Within LDA, Sn2PSe2 in R-3m (remark: doubtful: it includes the strain energy of another functional's geometry) is found to have an E_f of -0.26 eV atom⁻¹.

NaV2S2O in P4/mmm was studied in HSE06, where its E_f equals -1.75 eV atom⁻¹.

Within GGA-PBE, ScV2BSi in Cmcm is found to have an E_f of -0.28 eV atom⁻¹.

ordered Hg0.4Cd0.6Se in R3m was studied in SevenNet-0 (machine-learned potential), where its E_f equals -0.46 eV atom⁻¹.

Au4Rh4Zr in I4/mmm was studied in r²SCAN, where its E_f equals -0.21 eV atom⁻¹.

ordered Y2In0.5Ga0.5N in P-6m2 was studied in LDA (remark: doubtful: it includes the strain energy of another functional's geometry), where its E_f equals -1.24 eV atom⁻¹.

Al3As4B5N4 in R3m was studied in r²SCAN, where its E_f equals -0.23 eV atom⁻¹.

Within WC, RuY in Pm-3m is found to have an E_f of -0.26 eV atom⁻¹.

Within r²SCAN, Na2Te4TiZn in I-4 is found to have an E_f of -0.80 eV atom⁻¹.

CaNb2S6 in C2/m was studied in LDA (remark: doubtful: it includes the strain energy of another functional's geometry), where its E_f equals -1.14 eV atom⁻¹.

Within WC, AuSn in R-3m is found to have an E_f of -0.17 eV atom⁻¹. When AuSn (P63/mmc) is measured, the formation enthalpy is -30.5 kJ/mol (at 273 K, by metal solution calorimetry).

PPt5Sc in P4/mmm was studied in revTPSS (remark: doubtful: it includes the strain energy of another functional's geometry), where its E_f equals -0.82 eV atom⁻¹.

MgScSn6 in P4/mmm was studied in LAK (remark: doubtful: it includes the strain energy of another functional's geometry), where its E_f equals 0.13 eV atom⁻¹.

Br3OSb in C2/m was studied in LDA (remark: doubtful: it includes the strain energy of another functional's geometry), where its E_f equals -0.78 eV atom⁻¹.

Within WC, ordered Hf0.25Zr0.75O2 in C222 (remark: doubtful: it includes the strain energy of another functional's geometry) is found to have an E_f of -3.56 eV atom⁻¹.

BrIRb in Cm was studied in GGA-PBEsol, where its E_f equals -1.28 eV atom⁻¹.

Zn2SnAs3 in Cm (Cm order) was studied in GGA-PBEsol, where its E_f equals -0.07 eV atom⁻¹.

As4Te3 in R-3m was studied in r²SCAN+D4 (remark: doubtful: it includes the strain energy of another functional's geometry), where its E_f equals 0.04 eV atom⁻¹.

Within r²SCAN, AlLaO6Pt in P312 is found to have an E_f of -2.14 eV atom⁻¹.

Within GGA-PBEsol, Ga2InNSb2 in Cm is found to have an E_f of 0.03 eV atom⁻¹.

Within r²SCAN, Bi2Ca2SeSr2 in I4/mmm is found to have an E_f of -1.38 eV atom⁻¹.

In2O5Zn2 in P-3m1 was studied in LDA (remark: doubtful: it includes the strain energy of another functional's geometry), where its E_f equals -1.67 eV atom⁻¹.

CuO4SnZn2 in P2/m was studied in GGA-PBEsol, where its E_f equals -1.12 eV atom⁻¹.

Hf2Ir3Y2 in R-3m was studied in MS2 (remark: doubtful: it includes the strain energy of another functional's geometry), where its E_f equals -0.83 eV atom⁻¹.